DFT results

* Mg3Ir2RhIn3 intermetallic in P-62m, #189, (10-10) face, 19.9 Å film: GGA-PBEsol workfunction 4.18 eV
* wurtzite-stannite copper zinc germanium sulfide in Pmn2_1, #31, Co_{Cu}, 25% Co: HSE06 theoretical maximum gap around the Fermi energy 1.202 eV, theoretical energy gap between occupied and unoccupied states 1.202 eV, cell spin magnetic moment 2 Bohr magnetons, maximum atom-resolved spin moment 1.883 Bohr magnetons [expt.: undoped Cu2ZnGeS4 (orthorhombic, Pmn21): band gap = 2.04 eV]
* Ba2PdGe in R3m, (11-20) surface, 9.0 Å film: r²SCAN workfunction 2.58 eV
* YCo2P2 in P4/nmm, (100) surface, 3.9 Å film: PBEsol+SOC (remark: doubtful: it includes the strain energy of another functional's geometry) E_surf 1.64 J/m2
* ilmenite nickel(II) titanate, Se_{Ti}, 1 in 8: r2SCAN+rVV10 (remark: not the ground state) theoretical maximum gap around the Fermi energy 1.881 eV, theoretical energy gap between occupied and unoccupied states 1.881 eV
* Al7As5P2 in I-4m2, #119, Be_{Al} (site 2 of 4), 1 in 14: GGA-PBEsol energy of substitution 1.38 eV
* tantalum tin oxide (Ta2SnO6) in C2/c, #15, Bi_{Ta}, 1 in 8: RS-DDH theoretical maximum gap around the Fermi energy 1.592 eV, theoretical energy gap between occupied and unoccupied states 1.592 eV
* Cu2In3 intermetallic in P-3m1, #164, Zn_{In} (11-fold site), 1 in 18: r2SCAN+D3(BJ) density of states within about 0.4 eV of the Fermi energy 0.320 states/eV per atom
* Fe4Pt intermetallic in I4/m, #87, Zn_{Pt}, 1 in 5: r²SCAN lattice parameter a 6.540 Å, c-axis lattice parameter 2.933 Å, mean dopant-site bond length (CN = 14) 2.703 Å, relative change in volume per atom -0.737 %
* Rh8Pt, (110) film, about 11 Å thick ({100} on the underlying cubic axes), with Co for the outermost Rh: GGA-PBEsol workfunction 4.60 eV
* WAl intermetallic in P4/nmm, #129: GGA-PBEsol volume 15.2 A^3/atom
* Sc4RhPd3 in P4/mmm: HSE06 density of states within about 0.2 eV of the Fermi energy 0.469 states/eV per atom
* MgAuAg3 in C2/c, Cu substituting for Mg, 1 in 6: PET-MAD-S 1.6 (machine-learned potential) energy of substitution 1.18 eV
* gold aluminum sulfide (AuAlS2) in C2/c, #15, (001) face, 11.7 Å film: HSE12s ionization potential 6.28 eV
* YNi2Al2 intermetallic in I4/mmm, #139, (100) face, 5.9 Å film: LDA (remark: doubtful: it includes the strain energy of another functional's geometry) E_surf 1.81 J/m2
* AsLiSSe (010) surface in Cm, #8, 5.3 Å film: HSEsol theoretical VBM–CBM gap 1.71 eV
* gallium aluminum nitride (GaAl2N3) in I-4m2, #119, Ga_{N}^× (next to 2 Al and 2 Ga), 54-atom cell, from the pure elements: GGA-PBEsol defect formation energy 8.80 eV
* La8As3P3N in R-3m: OFR2 density of states within about 0.4 eV of the Fermi energy 0.561 states/eV per atom
* BCuHg2Se4 in I-4, #82, Zn_{Cu}, 1 in 5: r²SCAN lattice parameter a 5.872 Å, c-axis lattice parameter 10.53 Å, mean dopant-site bond length (CN = 4) 2.463 Å, relative change in volume per atom 1.074 %
* barium titanium oxide (Ba3Ti2O6) in I4/mmm, #139, (101) face, 11.7 Å film: r²SCAN density of states within about 0.2 eV of the Fermi energy 0.492 states/eV per atom
* C3Hf2NTi2 (11-20) surface in R-3m, #166, 4.7 Å film: HSE06 density of states within about 0.2 eV of the Fermi energy 0.246 states/eV per atom
* magnesium iridium zinc boride (Mg2Ir5ZnB2) in P4/mbm, #127, Ir_{Zn}^×, 40-atom cell: r²SCAN density of states within about 0.4 eV of the Fermi energy 0.375 states/eV per atom
* WNi3Zn2 intermetallic in P4/mmm, #123, (110) face, 5.6 Å film: MACE-MPA-0 (machine-learned potential) E_surf 1.94 J/m2
* calcium rhodium nickel germanide (Ca2RhNiGe2) in P-4m2, #115, Ag_{Rh}, 1 in 4: SevenNet-0 (machine-learned potential) energy of substitution 1.73 eV
* Cd5SSe4 in C2/m, #12: GGA-PBEsol volume 21.9 A^3/atom
* BaCa3Pd in Pm-3m, neutral B interstitial, 40-atom cell: r²SCAN largest displacement magnitude among host-lattice atoms 0.228 Å
* Lu2Si2O7 in C2/m, Cd substituting for Lu, 1 in 6: DD-r2SCANH theoretical maximum gap around the Fermi energy 6.009 eV, theoretical energy gap between occupied and unoccupied states 1.322 eV, cell spin magnetic moment 1 Bohr magnetons, maximum atom-resolved spin moment 0.323 Bohr magnetons [expt.: undoped Lu2Si2O7 (C2/m): optical gap = 7.15 eV (10 K, exciton peak in synchrotron VUV luminescence excitation)]
* NbW6Mo5 intermetallic in Immm, #71: GGA-PBEsol bulk elastic modulus 294 GPa
* GeInTe3 in R-3, #148: HSE06+D3 effective mass of electrons 0.11 mₑ
* platinum palladium antimonide (PtPd3Sb) in C2/m, #12, In_{Pd} (next to 6 Pd, 1 Pt and 5 Sb), 1 in 18: r²SCAN energy of substitution 0.17 eV
* Ba2Au6AgZn in C2/m, (010) surface, 10.3 Å film: MACE-MPA-0 (machine-learned potential) (remark: doubtful) E_surf 0.52 J/m2
* Au2CNV4 (10-10) surface in P-3m1, #164, 7.6 Å film: PET-OMat-S (machine-learned potential) E_surf 2.18 J/m2